Benchmark for NbOCl3 (P-421m)

Volume. Calculations give 22.84 Å³/atom with rev-vdW-DF2, 22.79 Å³/atom with r2SCAN+rVV10, 22.89 Å³/atom with r2SCAN+D3(BJ), 23.45 Å³/atom with PET-OMat-S+D3(BJ) (machine-learned potential), 24.67 Å³/atom with r2SCAN meta-GGA and 23.5 Å³/atom with r2SCAN+D4. Measurements give 23.43 Å³/atom (diffraction).

Lattice constant c. Calculations give 3.88 Å with r2SCAN+D3(BJ). In the lab it is 3.948 Å (diffraction) and 3.948 Å (X-ray diffraction).

Lattice constant a. Calculations give 10.86 Å with r2SCAN+D3(BJ). In the lab it is 10.896 Å (X-ray diffraction) and 10.896 Å (diffraction).